{"formula": "AuCuIn2Sn6", "sg": "C2", "xc": "DFT-PBEsol", "remark": "doubtful", "DOS within ~0.2 eV of EF [states/eV per atom]": 0.405}
{"formula": "caesium lead bromide", "sg": "No. 140", "xc": "DFT-PBE", "calculated minimum direct energy gap [eV]": 1.597}
{"formula": "ordered In0.8Ga0.2As", "sg": "No. 160", "case": "at the lattice parameters of In4GaSb5", "experiment": "In0.8Ga0.2As (alloy, F-43m): band gap = 0.51 eV (film, 300 K, direct; epitaxial single crystal on (100) GaAs, n = 1e17-1e18 cm-3, electroreflectance)", "xc": "DFT-PBEsol", "calculated energy band gap [eV]": 0.00}
{"formula": "NaCl-type zinc monosulfide", "experiment": "ZnS (10-layer polytype, P63mc): volume = 19.76 Å³/atom (diffraction)", "xc": "PET-OMat-S+D3(BJ) (machine-learned potential)", "volume per atom [Å³/atom]": 15.9}